According to MVS, Zr₃S₄Te₂ (P3m1) ((0001)-plane biaxial strain: -3%, cell clamped out of plane) has an average DOS within approximately ±0.2 eV of the Fermi level of 0.231 states/eV per atom.
At the HSE06+D3 level, H (Pa3̄) (pressure: 3 GPa) (remark: doubtful: two programs disagree under rVV10) shows a calculated energy gap of 10.0 eV. Measurements on H2 (solid, P63/mmc) at ambient pressure find a band gap of 15.0 eV (solid molecular hydrogen).
At the PET-MAD-S 1.6 (machine-learned potential) level, LaCoPoO6 (P312) (+4.5% biaxial strain in the (0001) plane) shows a V/N of 14 Å^3/atom.
At the r2SCAN level, LiHSe (R3m) (remark: doubtful: it relaxed to a cell whose proportions differ from the given one's by over 8%) shows a ΔH_f of -0.7 eV per atom.
At the HSE06 level, CaLaIn4 (Imm2) shows a Debye temperature from elastic constants of 223.8 K.
According to GFN1-xTB (tight binding), Pb₄CdSe₅ (R3̄m) has an elastic stiffness c44 of 32.55 GPa, a Poisson's ratio ν_H in the Hill approximation of 0.345, a polycrystalline longitudinal elastic wave velocity v_l of 3.519 km s⁻¹, a polycrystalline shear wave velocity of 1.710 km s⁻¹ and a Debye temperature from elastic constants of 193.4 K.
At the PET-MAD-S 1.6 (machine-learned potential) level, Fr2Ag3Au3S4 (P-1) (remark: doubtful: it relaxed to a cell whose proportions differ from the given one's by over 8%) shows a V/N of 31 Å^3/atom.
At the r2SCAN level, InAl2P2As (P3m1) (on the lattice of GaAl2P2As) shows an average nearest-neighbor distance ⟨d_NN⟩ of 2.344 angstrom and an avg. NN distance at the In site (4 neighbors) of 2.474 angstrom.
At the r2SCAN level, In₂GeTe (I4̄2d) (+1.6% biaxial strain parallel to (001)) shows a relative change in the (001) interplanar spacing of -1.705 %.
According to MACE-MPA-0 (machine-learned potential), TiSiC₂ (P4̄m2) (+1% [001] uniaxial strain) has a lowest zone-center optical phonon frequency (negative if imaginary) of 115.8 1/cm.
According to DD-r²SCANH+SOC, 2H-YCuO2 (P63/mmc) has a calculated minimum direct energy gap of 4.658 eV.
According to HSE06, ZnN₆ (C2) (+2% [100] uniaxial strain) has a calculated minimum direct energy gap of 4.963 eV.
At the HSE06 level, Ba₂HfFeO₆ (Fm3̄m) shows a ΔH_f of -2.7 eV per atom.
At the GFN1-xTB (tight binding) level, BAl₃P₃As (Pmm2) shows a Debye temperature from elastic constants of 453.7 K.
At the PET-OMAD-S (machine-learned potential) level, ordered InP₀.₅Sb₀.₅ (Cm) (remark: without LO-TO splitting) shows a maximum zone-center phonon frequency (no LO-TO splitting) of 307 1/cm.
According to PBEsol, Pb₄CGe₃ (P4̄m2) has a V/N of 28 Å^3/atom.
According to r²SCAN+SOC, Cu₂Ga₂S₅ (P3̄m1) has an average DOS within approximately ±0.2 eV of the Fermi level of 0.467 states/eV per atom.
At the HSE06 level, PdAuSb₂ (P3̄m1) shows a V/N of 22 Å^3/atom.
At the HSE06 level, Cs2YbCl4 (I4/mmm) shows a calculated minimum direct energy gap of 2.772 eV.
According to MACE-MPA-0 (machine-learned potential), ZrRu2Sn (Fm-3m) (-1% biaxial strain in the (001) plane) has a strain energy per atom of 2.944 meV/atom and a half-trace of the in-plane stress tensor (compression negative) of -2.778 GPa.
At the r2SCAN level, Sc4La3BiO12 (P1) (+2% biaxial strain in the (001) plane) shows a lowest zone-center optical phonon frequency (negative if imaginary) of 42.70 1/cm, an average electronic part of the relative permittivity of 4.802 and a long-wavelength index of refraction (isotropic average) of 2.191.
At the PBEsol level, InGa3N4 (Cm) shows a calculated energy gap of 1.0 eV. When InGa3N4 (alloy, P63mc) is measured, the band gap is 2.55 eV (film, 105 nm, 295 K, optical transmission).
According to LDA, ordered ZnS₀.₅Te₀.₅ (P4̄m2) (+0.8% [001] uniaxial strain) has a strain energy per atom of 0.231 meV/atom and an applied uniaxial stress (σ > 0 for tension) of 0.417 GPa.
According to rVV10, ordered As₀.₅P₀.₅Bi₂ (Cm) has a ΔH_f of 0.1 eV per atom.
According to PBEsol, A15 Nb₃Au (+1% biaxial strain parallel to (110)) (remark: without LO-TO splitting) has a maximum zone-center phonon frequency (no LO-TO splitting) of 230 1/cm.
According to PBEsol+D3, Sr2CaSbBr3 (P4/mmm) has a hole effective mass (harmonic mean over directions) of 0.270 m₀, an isotropic shear modulus μ (Hill approximation) of 18.75 GPa, a polycrystalline Young's modulus (Hill) of 47.00 GPa, an elastic stiffness c11 of 78.84 GPa, an elastic stiffness c12 of 5.24 GPa and an elastic stiffness c13 of 6.86 GPa.
According to vdW-DF2, Sb2O2S (C2/c) has a calculated minimum direct energy gap of 1.082 eV.
According to r2SCAN, Cd3Mg2STe4 (R3m) has a lowest zone-center optical phonon frequency (negative if imaginary) of 23.08 1/cm.
According to PBEsol, HfTaPt10 (C2/m) has an average DOS within approximately ±0.4 eV of the Fermi level of 0.734 states/eV per atom.
At the HSE06 level, MgInGa₄S₈ (F4̄3m) (-2% [111] uniaxial strain) shows a calculated energy gap of 0.0 eV.
At the HSE06+D3(BJ) level, PtSSe (C2/m) (-1.2% biaxial strain parallel to (100)) shows a lowest zone-center optical phonon frequency (negative if imaginary) of 105.6 1/cm.
According to r2SCAN, Rb₂NaBaF₆ (Fm3̄m) has a volumetric mass density of 3.664 g/cm³, an average nearest-neighbor distance ⟨d_NN⟩ of 2.451 angstrom, an a of 9.310 angstrom and an avg. NN distance at the Ba site (6 neighbors) of 2.443 angstrom.